DFT results

- LiMgAlF6 (lithium magnesium aluminum fluoride) in #149: PBEsol computed smallest direct gap 7.665 eV
- Al2AsPO8 in #82: LDA+U computed smallest direct gap 4.529 eV
- 2H-aluminium nitride, -1.6% uniaxial strain along [0001]: revPBE computed smallest direct gap 3.998 eV; vs measured: unstrained AlN (adamantine, P63mc): band gap 6.2 eV (300 K)
- InAlP2 (indium aluminum phosphide) in #115, +0.5% uniaxial strain along [001]: PBEsol computed smallest direct gap 1.652 eV; vs measured: Al0.5In0.5P (alloy, F-43m): smallest direct gap 2.69 eV (film, 5 K)
- SiGe in #166: MS2 computed smallest direct gap 0.853 eV
- In3GaAs4 in R3m: LAK computed smallest direct gap 0.385 eV; vs measured: In3GaAs4 (alloy, F-43m): band gap 0.57 eV (13 K, photoluminescence)
- MoSeTe in #186, -1% biaxial strain in the (0001) plane: B3PW91 computed smallest direct gap 2.269 eV
- Na2In2GeS6 in #9, +2.25% uniaxial strain along [100], other dimensions held: HSE06@PBE computed smallest direct gap 3.155 eV; vs measured: unstrained Na2In2GeS6 (Cc): band gap 3.17 eV (powder, 298 K, UV-vis diffuse reflectance)